Calculated properties

Compound; Symmetry; System; Method; Remark; Result; experiment
Zn3InAlO6; R3m; -1.2% uniaxial strain along [1-100]; DFT-r2SCAN; -; "E_strain 0.854 meV/atom; uniaxial tensile stress (negative in compression) -1.832 GPa"; -
orthorhombic Au₂PbP₂; No. 63; -; vdW-DF-cx; -; cell volume per atom 21.1 Å3/atom; volume 20.64 Å³/atom (diffraction)
rhombohedral Zr₅SiN₈; No. 166; at p = 10 GPa; DFT-PBEsol; -; electron effective mass 0.31 m0; -
Al4TeSeS2; -; sheet; PBE+D3(BJ); doubtful; ionization potential 5.24 eV; -
BiCl₃; -; atomically thin sheet, uniaxial ΔL/L0 = -1.6% along the in-plane direction orthogonal to a shortest lattice vector; DFT-HSE06; -; ionization potential 8.53 eV; -
TiSiC2; P3m1; -; DFT (LDA); doubtful; electron effective mass 0.75 m0; -
trigonal ordered In₀.₅Ga₀.₅P₀.₅As₀.₅; No. 156; at p = 1 GPa; DFT-PBEsol; without LO-TO splitting; maximum zone-center phonon frequency (no LO-TO splitting) 322 cm-1; -
monoclinic Ca₂YNbO₆; No. 9; -; TPSS; -; calculated energy band gap 3.53 eV; -
tetragonal ordered HfGe₀.₅Si₀.₅O₄; No. 119; under +1.5% shear between [110] and [001]; DFT-PBEsol; -; "hole conductivity effective mass (directional harmonic mean) 2.796 m0; E_strain 0.767 meV/atom; shear stress σs 1.435 GPa"; -
orthorhombic ordered Mg₀.₅Zn₀.₅Ge₂O₅; No. 38; -; DFT-PBEsol; -; calculated minimum direct band gap 1.807 eV; -
cuprite Cu₂O; -; ε_biax = -1.2% in the (111) plane; optB88-vdW; -; cell volume per atom 13.3 Å3/atom; unstrained Cu2O (Pn-3m): volume 12.96 Å³/atom (diffraction)
tetragonal CoPdSn₄; No. 123; -; RPBE; -; bulk elastic modulus 83 GPa; -
tetragonal Fe₂CoNi; No. 123; ε_biax = +1% in the (100) plane, all other strains zero; DFT-PBEsol; -; magnetic moment per atom 1.95 Bohr magnetons per atom; -
tetragonal EuMnCoAs₂; No. 119; uniaxially strained by -1.2% along [110]; DFT-PBEsol; -; avg. transverse strain εT 0.501 %; -
hexagonal Co₅Pd₃; No. 187; uniaxially strained by +1% along [0001]; MEAM (force field); -; "E_strain 0.977 meV/atom; uniaxial tensile stress (negative in compression) 2.474 GPa"; -
tetragonal Ga₂S₂Te; No. 109; -; PET-OMat-S (machine-learned potential); -; cell volume per atom 27.0 Å3/atom; -
tetragonal Ru₈CuAl₇; No. 139; -; PET-OMat-S (machine-learned potential); -; lowest ω_opt(Γ) (< 0 if imaginary) 73.69 cm-1; -
orthorhombic Ti₄AgCu₃; No. 38; ε_biax = +2% in the (001) plane; DFT-PBEsol; -; "mean density of states in a window of roughly ±0.2 eV centred on EF 0.604 states/eV per atom; E_strain 5.738 meV/atom; average in-plane stress (tensile positive) 3.365 GPa"; -
monoclinic Tl₂Ti₂V₂O₁₁; No. 12; -; DFT-r2SCAN; -; maximum site-projected spin moment 0.850 Bohr magnetons; -
trigonal AuCuSn₂; No. 164; ε_biax = -1.5% in the (0001) plane; PET-OMat-S (machine-learned potential); -; cell volume per atom 21.3 Å3/atom; -
WS₂; -; atomically thin sheet, in-plane strain: +1.5%, biaxial; GFN1-xTB (tight binding); -; calculated energy band gap 1.81 eV; -
HfIr2; Fd-3m; -; optB88-vdW; -; cell volume per atom 16.9 Å3/atom; -
TaNbCo6; P4/mmm; -; DFT-PBEsol; doubtful; mean density of states in a window of roughly ±0.2 eV centred on EF 0.987 states/eV per atom; -
Zr3O; R-3c; -; DFT-PBE; -; cell volume per atom 18.1 Å3/atom; volume 17.83 Å³/atom (diffraction)